{"formula": "PbAl2SnO6", "sg": "R32, #155", "case": "under 7.5 GPa", "xc": "PBEsol", "remark": "doubtful", "mean density of states in a window of roughly ±0.2 eV centred on EF [states/eV per atom]": 0.114}
{"formula": "CoFe", "sg": "Cmmm", "xc": "LDA", "mean density of states in a window of roughly ±0.2 eV centred on EF [states/eV per atom]": 1.115, "⟨vF⟩ [10⁵ m/s]": 3.076, "degree of spin polarisation around EF [%]": -54.57, "largest local magnetic moment (spin contribution) [μB]": 2.432, "expt.": "CoFe (Pm-3m): ordered moment = 2.9 μB (for Fe)"}
{"formula": "BaSrNbTiO6", "sg": "P4mm, #99", "xc": "rSCAN", "mean density of states in a window of roughly ±0.2 eV centred on EF [states/eV per atom]": 0.201}
{"formula": "MgCuO2", "sg": "Pmn2_1, #31", "xc": "LDA", "mean density of states in a window of roughly ±0.2 eV centred on EF [states/eV per atom]": 0.701, "degree of spin polarisation around EF [%]": -45.26, "largest local magnetic moment (spin contribution) [μB]": 0.436}
{"formula": "LuNi5", "sg": "P6/mmm", "case": "+1.12% shear strain between [0001] and [11-20]", "xc": "RPBE", "mean density of states in a window of roughly ±0.2 eV centred on EF [states/eV per atom]": 0.995, "degree of spin polarisation around EF [%]": -40.16, "largest local magnetic moment (spin contribution) [μB]": 0.390}
{"formula": "gamma-TiH", "sg": "P42/mmc", "case": "+1.2% biaxial strain in the (001) plane", "xc": "WC", "mean density of states in a window of roughly ±0.2 eV centred on EF [states/eV per atom]": 0.573, "⟨vF⟩ [10⁵ m/s]": 2.480, "strain energy [meV/atom]": 1.667, "mean biaxial stress (tension positive) [GPa]": 1.971}
{"formula": "Heusler LiPd2Ge", "sg": "Fm-3m", "xc": "AM05", "mean density of states in a window of roughly ±0.2 eV centred on EF [states/eV per atom]": 0.444, "⟨vF⟩ [10⁵ m/s]": 7.184, "G_Hill [GPa]": 32.22, "polycrystalline Young's modulus (Hill) [GPa]": 89.84, "c11 [GPa]": 150.5, "c12 [GPa]": 137.0}
{"formula": "TaWC2", "sg": "P4/mmm, #123", "case": "(001) biaxial strain, ε = -1.5%", "xc": "PBEsol", "mean density of states in a window of roughly ±0.2 eV centred on EF [states/eV per atom]": 0.385, "⟨vF⟩ [10⁵ m/s]": 8.482, "mean biaxial stress (tension positive) [GPa]": -15.66}
{"formula": "Cs2CoAsI", "sg": "Ima2, #46", "xc": "LDA", "mean density of states in a window of roughly ±0.2 eV centred on EF [states/eV per atom]": 0.736}
{"formula": "B27 TiSi", "case": "(001) biaxial strain, ε = -2.25%", "xc": "optB88-vdW", "mean density of states in a window of roughly ±0.2 eV centred on EF [states/eV per atom]": 0.319}
{"formula": "PtNi3", "sg": "P2/m", "xc": "LDA", "mean density of states in a window of roughly ±0.2 eV centred on EF [states/eV per atom]": 1.561, "⟨vF⟩ [10⁵ m/s]": 2.539, "degree of spin polarisation around EF [%]": -53.11, "largest local magnetic moment (spin contribution) [μB]": 0.681}
{"formula": "MnPtSb", "sg": "F-43m", "xc": "PBE", "mean density of states in a window of roughly ±0.2 eV centred on EF [states/eV per atom]": 0.301, "⟨vF⟩ [10⁵ m/s]": 7.114, "degree of spin polarisation around EF [%]": 67.71, "largest local magnetic moment (spin contribution) [μB]": 3.783, "expt.": "ordered moment = 4.02 μB (for Mn, the spin part alone, by x-ray magnetic circular dichroism)"}
{"formula": "WMo5", "sg": "C2/m", "case": "+1% biaxial strain in the (100) plane", "xc": "WC", "mean density of states in a window of roughly ±0.2 eV centred on EF [states/eV per atom]": 0.591}
{"formula": "D022 VNi3", "sg": "I4/mmm, #139", "xc": "r2SCAN", "mean density of states in a window of roughly ±0.2 eV centred on EF [states/eV per atom]": 0.617, "⟨vF⟩ [10⁵ m/s]": 2.914}
{"formula": "Ag2CuSn", "sg": "P2_1/m, #11", "case": "(001) biaxial strain, ε = +1%", "xc": "r2SCAN", "mean density of states in a window of roughly ±0.2 eV centred on EF [states/eV per atom]": 0.244, "strain energy [meV/atom]": 0.799, "mean biaxial stress (tension positive) [GPa]": 0.727}
{"formula": "K2ZrWO6", "sg": "P4/mmm, #123", "case": "+1.5% shear deformation between [110] and [001]", "xc": "PBE", "mean density of states in a window of roughly ±0.2 eV centred on EF [states/eV per atom]": 0.093}
{"formula": "TaNbN2", "sg": "Pmma, #51", "case": "under uniaxial strain of +1% in the [010] direction, other dimensions fixed", "xc": "LAK", "mean density of states in a window of roughly ±0.2 eV centred on EF [states/eV per atom]": 0.147}
{"formula": "NbSi4CGe4", "sg": "R3m, #160", "xc": "PBEsol", "mean density of states in a window of roughly ±0.2 eV centred on EF [states/eV per atom]": 0.442}
{"formula": "Ni2Cu3Al3", "sg": "P-6m2, #187", "case": "in the unit cell of Pt2Cu3Al3", "xc": "LDA", "mean density of states in a window of roughly ±0.2 eV centred on EF [states/eV per atom]": 0.527}
{"formula": "Sn7Si3", "sg": "Imm2, #44", "case": "(001) biaxial strain, ε = -2%", "xc": "r²SCAN+SOC", "mean density of states in a window of roughly ±0.2 eV centred on EF [states/eV per atom]": 0.466}
{"formula": "Ti4MoN5", "sg": "R-3m, #166", "xc": "WC", "remark": "doubtful", "mean density of states in a window of roughly ±0.2 eV centred on EF [states/eV per atom]": 0.413}
{"formula": "Ti3Ir3GeSi2", "sg": "P-62m", "case": "at 12 GPa", "xc": "PW91", "mean density of states in a window of roughly ±0.2 eV centred on EF [states/eV per atom]": 0.661}
{"formula": "LiFe2CuO6", "sg": "R32, #155", "case": "in the unit cell of LiOs2CuO6", "xc": "PBE", "mean density of states in a window of roughly ±0.2 eV centred on EF [states/eV per atom]": 0.550, "largest local magnetic moment (spin contribution) [μB]": 2.559}
{"formula": "Cs2AuTlI6", "sg": "P4/mmm, #123", "case": "under 8 GPa", "xc": "PBEsol", "remark": "doubtful", "mean density of states in a window of roughly ±0.2 eV centred on EF [states/eV per atom]": 0.165}
{"formula": "SnSeTe", "sg": "P6_3mc, #186", "case": "under 0.5 GPa", "xc": "PBE+D3(BJ)", "mean density of states in a window of roughly ±0.2 eV centred on EF [states/eV per atom]": 0.567}
{"formula": "TiMoN", "sg": "P3m1", "xc": "PBEsol", "mean density of states in a window of roughly ±0.2 eV centred on EF [states/eV per atom]": 0.398, "⟨vF⟩ [10⁵ m/s]": 4.988, "G_Hill [GPa]": 132.3, "polycrystalline Young's modulus (Hill) [GPa]": 336.4, "c11 [GPa]": 458.7, "c12 [GPa]": 107.9}
{"formula": "LiTlZn2H6", "sg": "P4/mmm, #123", "case": "under 5 GPa", "xc": "r2SCAN", "mean density of states in a window of roughly ±0.2 eV centred on EF [states/eV per atom]": 0.052}
{"formula": "CdSiF6", "sg": "P4/mmm", "xc": "rev-vdW-DF2", "mean density of states in a window of roughly ±0.2 eV centred on EF [states/eV per atom]": 0.085}
{"formula": "CsCuI3", "sg": "P6_3/mmc, #194", "xc": "PBE", "mean density of states in a window of roughly ±0.2 eV centred on EF [states/eV per atom]": 0.906}
{"formula": "Ni3Cu3Sn2", "sg": "R3m", "case": "at 6 GPa", "xc": "revTPSS", "mean density of states in a window of roughly ±0.2 eV centred on EF [states/eV per atom]": 0.435}
{"formula": "rock-salt AlSb", "sg": "Fm-3m", "xc": "LDA", "mean density of states in a window of roughly ±0.2 eV centred on EF [states/eV per atom]": 0.568, "⟨vF⟩ [10⁵ m/s]": 9.038}
{"formula": "RuNi3Ge2Si2", "sg": "Pm, #6", "case": "(001) biaxial strain, ε = -3%", "xc": "LDA", "mean density of states in a window of roughly ±0.2 eV centred on EF [states/eV per atom]": 0.239}